When the Ag-Cu-Sn compound Ag2CuSn (space group Pmm2, No. 25) (-1% biaxial strain parallel to (001)) is calculated with DFT-PBE, the longest Cu bond length in the first coordination shell is 3.013 Å and the perpendicular strain ε_⊥ along the (001) normal is 1.210 %. We ran r2SCAN+D3(BJ) on 4H-SiC (space group P63mc) (started as P63mc (form 1)) and found that its mean atomic volume is 10.2 Å³/atom. When SiC (R3m) is measured, the volume is 10.36 Å³/atom (diffraction). We ran DFT-r2SCAN on ScGaGeSiO7 (space group P1) (-1% biaxial strain in the (001) plane) and found that its a is 4.759 Å, its b lattice parameter is 5.128 Å, its length of lattice vector c is 5.332 Å, its crystal density is 4.440 g/cc, its average nearest-neighbor distance is 1.735 Å and its shortest Ga–neighbor distance in the first coordination shell is 1.896 Å. We ran DFT-PBEsol on the sodium aluminum silicide NaAlSi (space group P4/nmm, No. 129) (-0.75% uniaxial deformation along [001]) and found that its min. optical phonon freq. at Γ (imag. as negative) is 109.5 cm-1.